{"formula": "HfZr3Fe4Cu2", "sg": "P1", "xc": "DFT (LDA)", "remark": "doubtful: it includes the strain energy of another functional's geometry", "formation energy from the elements [eV atom⁻¹]": -0.14}
{"formula": "Mg2Pb3S3Se2", "sg": "R-3m", "xc": "rSCAN", "remark": "doubtful: it includes the strain energy of another functional's geometry", "formation energy from the elements [eV atom⁻¹]": -0.98}
{"formula": "Ti2TaNbCo4Al4", "sg": "Cm", "xc": "PET-OMat-S (machine-learned potential)", "formation energy from the elements [eV atom⁻¹]": -0.34}
{"formula": "Sc5SiTe5", "sg": "C2/m", "xc": "r2SCAN+SOC", "remark": "doubtful: it includes the strain energy of another functional's geometry", "formation energy from the elements [eV atom⁻¹]": -1.31}
{"formula": "Nb2GaInO8", "sg": "P2", "xc": "OFR2", "formation energy from the elements [eV atom⁻¹]": -2.40}
{"formula": "Ti3Ir2Pt", "sg": "P4/mmm", "xc": "DFT-HSE06", "remark": "doubtful: it includes the strain energy of another functional's geometry", "formation energy from the elements [eV atom⁻¹]": -1.00}
{"formula": "Cu8Pd", "sg": "I4/mmm", "xc": "DFT-HSE06", "remark": "doubtful: it includes the strain energy of another functional's geometry", "formation energy from the elements [eV atom⁻¹]": -0.06}
{"formula": "ZrNbNiP", "sg": "P21/m", "xc": "r2SCAN+rVV10", "formation energy from the elements [eV atom⁻¹]": -0.95}
{"formula": "Sn3Y5", "sg": "I4/mcm", "xc": "DFT-HSE06", "remark": "doubtful: it includes the strain energy of another functional's geometry", "formation energy from the elements [eV atom⁻¹]": -0.83, "experiment": "Sn3Y5 (P63/mcm): formation enthalpy = -582.4 kJ/mol (calorimetry)"}
{"formula": "AgZnMgF5", "sg": "Cmc21", "xc": "DFT-r2SCAN", "formation energy from the elements [eV atom⁻¹]": -2.66}
{"formula": "GaNiMg", "sg": "P-62m", "xc": "DFT-HSE06", "remark": "doubtful: it includes the strain energy of another functional's geometry", "formation energy from the elements [eV atom⁻¹]": -0.31}
{"formula": "In4PAsSb2", "sg": "P3m1", "xc": "DFT-r2SCAN", "formation energy from the elements [eV atom⁻¹]": -0.26}
{"formula": "Ir2NbYSb2", "sg": "Pmn21", "xc": "rVV10", "remark": "doubtful: it includes the strain energy of another functional's geometry", "formation energy from the elements [eV atom⁻¹]": -0.66}
{"formula": "PtBaTeO6", "sg": "P312", "xc": "DFT-PBEsol", "formation energy from the elements [eV atom⁻¹]": -1.49}
{"formula": "Nb4Ru4C3N", "sg": "I4mm", "xc": "r2SCAN+SOC", "formation energy from the elements [eV atom⁻¹]": -0.46}
{"formula": "Ga4InAs4Sb", "sg": "Imm2", "xc": "r2SCAN+SOC", "remark": "doubtful: it includes the strain energy of another functional's geometry", "formation energy from the elements [eV atom⁻¹]": -0.37}
{"formula": "Sn2NiCo3Y4", "sg": "Cm", "xc": "DFT-PBEsol", "formation energy from the elements [eV atom⁻¹]": -0.49}
{"formula": "IrNaRb2Br6", "sg": "P-3m1", "xc": "PET-OMAD-S (machine-learned potential)", "formation energy from the elements [eV atom⁻¹]": -1.25}
{"formula": "NbTaHf2Ge2", "sg": "Immm", "xc": "DFT-HSE06", "remark": "doubtful: it includes the strain energy of another functional's geometry", "formation energy from the elements [eV atom⁻¹]": -0.71}
{"formula": "ZnAuYLa", "sg": "P4mm", "xc": "DFT-PBEsol", "formation energy from the elements [eV atom⁻¹]": -0.56}
{"formula": "BiSn2Au6Sb3", "sg": "Amm2", "xc": "DFT-PBEsol", "formation energy from the elements [eV atom⁻¹]": -0.08}
{"formula": "In2Ga4Te3S3", "sg": "Cm", "xc": "rev-vdW-DF2", "formation energy from the elements [eV atom⁻¹]": -0.45}
{"formula": "Cd2Zn2S3Se", "sg": "Pmm2", "xc": "DFT-HSE06", "formation energy from the elements [eV atom⁻¹]": -0.82}
{"formula": "HfKO3", "sg": "C2/m", "xc": "MACE-MPA-0+D3(BJ) (machine-learned potential)", "formation energy from the elements [eV atom⁻¹]": -2.79}